MACE-MPA-0 (machine-learned potential) run on CoScZn [Imma] finished: V/N = 15.0 Å3/atom
r²SCAN run on AgCO3 [R-3c] finished: V/N = 11.4 Å3/atom
MACE-MPA-0 (machine-learned potential) run on Au6BaCaGa2 [P4mm], 1 + 1 superlattice finished: V/N = 23.2 Å3/atom
r²SCAN run on CdSe [P6_3/mmc] finished: V/N = 23.2 Å3/atom; vs experimental value: CdSe (P63mc): volume 28.05 Å³/atom (diffraction)
HSE06 run on PbS6SnTh2 [Pm], 1 + 1 superlattice finished: V/N = 25.3 Å3/atom
PBEsol run on CoPdSi2 [P2_1] finished: V/N = 12.2 Å3/atom
PET-OMat-S (machine-learned potential) run on Ni2GaSiGe2 [P1] finished: V/N = 14.4 Å3/atom
HSE06 run on LuBiO4 [C2/c] finished: V/N = 12.7 Å3/atom
PBEsol run on BaHgSnSr [P4/mmm], 1 + 1 superlattice finished: V/N = 33.5 Å3/atom
PET-OMAD-S+D3(BJ) (machine-learned potential) run on GeLi4SiTe6 [Pmm2], 2 + 2 superlattice finished: V/N = 27.4 Å3/atom
PET-OMat-S (machine-learned potential) run on Co3Nb2Ru [R-3m] finished: V/N = 13.4 Å3/atom
PBEsol run on Au5Pt [P4/mmm] finished: V/N = 16.6 Å3/atom
PBEsol run on PbSSe [P4/mbm], 1 + 1 superlattice finished: V/N = 24.5 Å3/atom
PBEsol run on L12 Pd3Ti finished: V/N = 14.5 Å3/atom; vs experimental value: volume 13.94 Å³/atom (diffraction)
MACE-MPA-0 (machine-learned potential) run on NiRhTa2 [Pmm2], 1 + 1 superlattice finished: V/N = 15.2 Å3/atom
PET-OMat-S (machine-learned potential) run on Co2FeMnSi2 [Pmc2_1], 1 + 1 superlattice finished: V/N = 11.6 Å3/atom
PET-MAD-S 1.6 (machine-learned potential) run on AgRhW2 [P4/mmm] finished: V/N = 15.3 Å3/atom
PBEsol run on Fe6MoW [Amm2], 1 + 1 superlattice finished: V/N = 11.9 Å3/atom
PBEsol run on TaV5 [P-3m1] finished: V/N = 13.9 Å3/atom
PET-OMat-S (machine-learned potential) run on La2Pd2Ag [Cmmm] finished: V/N = 25.0 Å3/atom
Stillinger-Weber (force field) run on CdHgSTe [R3m] finished: V/N = 29.1 Å3/atom
PBEsol run on Pb3S4Sn [Pmm2] finished: V/N = 25.3 Å3/atom
PBEsol run on S2SeTeZn4 [P-4m2] finished: V/N = 22.0 Å3/atom
PBEsol run on AlCa4Zn2 [R-3m] finished: V/N = 27.0 Å3/atom
PET-OMAD-S+D3(BJ) (machine-learned potential) run on LuScH2Br4 [P-3m1], 2 + 2 superlattice finished: V/N = 18.5 Å3/atom
MACE-MPA-0 (machine-learned potential) run on CuNi3 [Imm2] finished: V/N = 11.1 Å3/atom
PET-OMAD-S (machine-learned potential) run on Mo3Ta2W3 [Pmmm], 1 + 1 superlattice finished: V/N = 16.0 Å3/atom
r2SCAN+SOC run on Ca4CdMg3 [Im-3m] finished: V/N = 30.3 Å3/atom
r²SCAN run on F2OTa [P4/mmm] finished: V/N = 16.0 Å3/atom
BLYP+D3(BJ) run on CaCdP [C2/m] finished: V/N = 23.3 Å3/atom
PBEsol run on PdPtV [Pmmm], 1 + 1 superlattice finished: V/N = 14.0 Å3/atom
r²SCAN run on MoWCr4 [Pmma], 2 + 2 superlattice finished: V/N = 12.8 Å3/atom